B2 AuZn (Pm-3m), at 10 GPa / r2SCAN / average volume per atom 14.7 Å³ per atom [observed: AuZn (Pm-3m) at ambient pressure: volume 16.23 Å³/atom (diffraction)]
zinc-blende SiC, -1.6% uniaxial strain along [110] / optB88-vdW / average volume per atom 10.4 Å³ per atom [observed: unstrained SiC (F-43m): volume 10.35 Å³/atom (diffraction)]
alpha-Ta2C (P-3m1), at 6 GPa / MACE-MPA-0 (machine-learned potential) / average volume per atom 13.6 Å³ per atom [observed: Ta2C (P-3m1) at ambient pressure: volume 13.77 Å³/atom (293 K, diffraction)]
willemite-II Si3N4 (I-43d) / non-SCC DFTB (tight binding) / average volume per atom 9.5 Å³ per atom [observed: Si3N4 (P63/m): volume 10.39 Å³/atom (150 K, diffraction)]
HgZnTe2 (P-4m2) / PET-OMAD-S (machine-learned potential) / average volume per atom 31.2 Å³ per atom
LiCoSe2 (R-3m) / PBE / average volume per atom 17.0 Å³ per atom
beta-SrBr2 / r2SCAN / average volume per atom 33.8 Å³ per atom [observed: SrBr2 (P4/n): volume 32.08 Å³/atom (diffraction)]
cristobalite-type BPO4 (I-4), +1.5% biaxial strain in the (100) plane / optB88-vdW / average volume per atom 10.7 Å³ per atom [observed: unstrained BPO4 (I-4): volume 10.38 Å³/atom (diffraction)]
KLuS2 (R-3m) / PET-OMAD-S (machine-learned potential) / average volume per atom 24.1 Å³ per atom [observed: volume 24.61 Å³/atom (301 K, diffraction)]
IrCu (P-6m2) / PET-OMAD-S (machine-learned potential) / average volume per atom 13.0 Å³ per atom
CaIrSi3 (I4mm) / AM05 / average volume per atom 17.0 Å³ per atom
akimotoite (MgSiO3) (R-3), at 12 GPa / PBE / average volume per atom 8.6 Å³ per atom [observed: MgSiO3 (R-3) at ambient pressure: volume 8.75 Å³/atom (diffraction)]
Ta2CSi (Pmm2) / LDA / average volume per atom 14.0 Å³ per atom
LaLuS2 (P4/mmm) / PBE / average volume per atom 22.8 Å³ per atom
HfZrW2N4 (I-4m2) / PET-MAD-S 1.6 (machine-learned potential) / average volume per atom 10.9 Å³ per atom
Li (Im-3m), -0.8% biaxial strain in the (001) plane / PET-OMAD-S (machine-learned potential) / average volume per atom 20.2 Å³ per atom [observed: unstrained Li (Im-3m): volume 21.61 Å³/atom (293 K, diffraction)]
wurtzite AlN, +1.5% uniaxial strain along [11-20] / MEAM (force field) / average volume per atom 10.5 Å³ per atom [observed: unstrained AlN (P63mc): volume 10.43 Å³/atom (diffraction)]
PtCu (P6_3/mmc) / PET-OMAD-S (machine-learned potential) / average volume per atom 14.8 Å³ per atom
HgBe2S3 (P3m1) / LDA / average volume per atom 16.9 Å³ per atom
BaSn (Cmcm) / LDA / average volume per atom 36.9 Å³ per atom [observed: volume 38.53 Å³/atom (diffraction)]
YScIn2N4 (P4mm) / r2SCAN / average volume per atom 12.9 Å³ per atom
CdO (Fm-3m), at 6 GPa / r2SCAN / average volume per atom 12.7 Å³ per atom [observed: CdO (Fm-3m) at ambient pressure: volume 12.94 Å³/atom (diffraction)]
rock-salt HfN (Fm-3m) / PET-OMat-S (machine-learned potential) / average volume per atom 11.6 Å³ per atom [observed: volume 11.53 Å³/atom (diffraction)]
HgZnS2 (P3m1) / r2SCAN / average volume per atom 22.6 Å³ per atom
tetragonal LaC2 (I4/mmm), +2.4% biaxial strain in the (001) plane / r²SCAN+SOC / average volume per atom 17.9 Å³ per atom [observed: unstrained LaC2 (I4/mmm): volume 16.95 Å³/atom (diffraction)]
fcc Ir (Fm-3m) / r2SCAN / average volume per atom 14.3 Å³ per atom [observed: volume 14.15 Å³/atom (diffraction)]
Na4BrCl3 (Pm-3m) / PET-OMAD-S (machine-learned potential) / average volume per atom 23.1 Å³ per atom
Al4NAs3 (I-42m) / PBEsol / average volume per atom 18.9 Å³ per atom
zinc-blende CdTe (F-43m), -1.5% biaxial strain in the (110) plane / AM05+SOC / average volume per atom 34.2 Å³ per atom [observed: unstrained CdTe (F-43m): volume 34.01 Å³/atom (diffraction)]
Mo3Ni (Pm-3m) / PBE / average volume per atom 14.5 Å³ per atom
rock-salt HfC, at 8 GPa / PBE / average volume per atom 12.1 Å³ per atom
hcp Hf (P6_3/mmc) / LDA / average volume per atom 20.9 Å³ per atom [observed: volume 22.38 Å³/atom (diffraction)]